Ta<sub>3</sub>Mo<sub>5</sub> (space group Imm2, No. 44) (at 2 GPa) was studied in DFT (PBEsol), where its volume per atom equals 16.0 Å³/atom.

SiS<sub>2</sub> (space group P6<sub>3</sub>22, No. 182) was studied in BLYP, where its volume per atom equals 30.8 Å³/atom. In experiments on SiS2 (I-42d), the volume is 21.34 Å³/atom (diffraction).

Within DFT (r2SCAN), TiCr<sub>2</sub>B<sub>4</sub> (space group Immm, No. 71) is found to have a volume per atom of 8.3 Å³/atom.

Within rev-vdW-DF2, Ti<sub>3</sub>S<sub>4</sub>Te<sub>2</sub> (space group P3m1, No. 156) is found to have a volume per atom of 21.4 Å³/atom.